1. LuSi (space group Cmcm): GGA-PBEsol cell parameter a 4.103 Å, lattice constant b 10.174 Å, c-axis lattice parameter 3.726 Å; vs measured: a = 4.15, c = 3.75 Å (on the paper's own axes)
2. orthorhombic perovskite ZrSrO3 (space group Pnma): r2SCAN0 cell parameter a 5.809 Å, lattice constant b 8.171 Å, c-axis lattice parameter 5.768 Å; vs measured: a = 4.1 Å (perovskite, on the paper's own axes)
3. L21 GaMnRu2: B3LYP cell parameter a 6.051 Å; vs measured: a = 5.992 Å (L21, 298 K)
4. MgLiPO4 (space group Pnma): DFT-LDA cell parameter a 10.001 Å, lattice constant b 5.807 Å, c-axis lattice parameter 4.619 Å; vs measured: a = 10.147, b = 5.909, c = 4.692 Å (diffraction, on the paper's own axes)
5. cubic Laves phase Al2Yb: DFT-LDA cell parameter a 7.696 Å; vs measured: a = 7.884 Å (powder XRD)
6. InVO4 (space group Cmcm): BLYP cell parameter a 5.832 Å, lattice constant b 8.827 Å, c-axis lattice parameter 6.828 Å; vs measured: a = 5.758, b = 8.53, c = 6.587 Å (powder X-ray diffraction, on the paper's own axes)
7. ZnGdCsTe3 (space group Cmcm): rev-vdW-DF2 cell parameter a 4.417 Å, lattice constant b 16.691 Å, c-axis lattice parameter 11.706 Å; vs measured: a = 4.416, b = 16.715, c = 11.699 Å (153 K, X-ray diffraction, on the paper's own axes)
8. tausonite (TiSrO3): r2SCAN+rVV10 cell parameter a 3.897 Å; vs measured: a = 3.91 Å (single crystal, 298 K, (110)-oriented substrate, X-ray diffraction)
9. skutterudite CoAs3: GGA-PBEsol cell parameter a 8.150 Å; vs measured: a = 8.206 Å (skutterudite, 298 K)
10. FeAl2O4 (space group Fd-3m): vdW-DF2 cell parameter a 8.313 Å; vs measured: a = 8.14 Å (spinel)
11. Ag3Ba4Ge20 (space group Pm-3n): rev-vdW-DF2 cell parameter a 10.910 Å; vs measured: a = 10.84 Å (diffraction)
12. orthoferrite FeSmO3: revTPSS cell parameter a 5.654 Å, lattice constant b 7.678 Å, c-axis lattice parameter 5.357 Å; vs measured: a = 5.402, b = 5.591, c = 7.711 Å (orthorhombic perovskite, 300 K, Pbnm setting, powder XRD, on the paper's own axes)
13. pyrite-type RuS2 (space group Pa-3): BLYP cell parameter a 5.771 Å; vs measured: a = 5.6 Å (pyrite, 298 K, X-ray diffraction)
14. Ba4NaSb3O12 (space group Im-3m): GGA-PBE cell parameter a 8.398 Å; vs measured: a = 8.221 Å (cubic)
15. löllingite-type RuAs2: BEEF-vdW cell parameter a 5.509 Å, lattice constant b 6.276 Å, c-axis lattice parameter 3.024 Å; vs measured: a = 5.428, b = 6.183, c = 2.969 Å (diffraction, on the paper's own axes)
16. 2H-WSe2: vdW-DF2 cell parameter a 3.440 Å, c-axis lattice parameter 13.726 Å; vs measured: a = 3.29, c = 12.95 Å (hexagonal)
17. Tl2TeBr6 (space group P4/mnc): GGA-PBE cell parameter a 7.589 Å, c-axis lattice parameter 11.313 Å; vs measured: a = 7.468, c = 10.682 Å (diffraction)
18. MgCu2-type Al2Ca: rev-vdW-DF2 cell parameter a 7.962 Å; vs measured: a = 8.06 Å (cF24)
19. Co3LuB2 (space group P6/mmm): RPBE cell parameter a 4.985 Å, c-axis lattice parameter 3.034 Å; vs measured: a = 4.959, c = 3.035 Å (diffraction)
20. orthorhombic SiSe2 (space group Ibam): r²SCAN cell parameter a 6.237 Å, lattice constant b 10.008 Å, c-axis lattice parameter 5.878 Å; vs measured: a = 6.003 Å (quoted from Pearson's Handbook, on the paper's own axes)
21. Bi7O5F11 (space group C2): PBE0 (remark: it relaxed far from the starting structure) cell parameter a 13.598 Å, lattice constant b 5.606 Å, c-axis lattice parameter 9.194 Å, angle between the a and c axes 96.02 °; vs measured: a = 13.524, b = 5.529, c = 9.189 Å (293 K, powder X-ray diffraction, on the paper's own axes)
22. cubic Laves phase Cr2Zr: vdW-DF3-opt2 cell parameter a 7.082 Å; vs measured: a = 7.207 Å (C15)
23. rock salt KCl: r²SCAN cell parameter a 6.291 Å; vs measured: a = 6.29 Å (face-centered cubic, powder)
24. vacancy-ordered double perovskite SnCs2Br6 (space group Fm-3m): HSE06+D3 cell parameter a 10.740 Å; vs measured: a = 10.826 Å (cubic vacancy-ordered perovskite, powder XRD)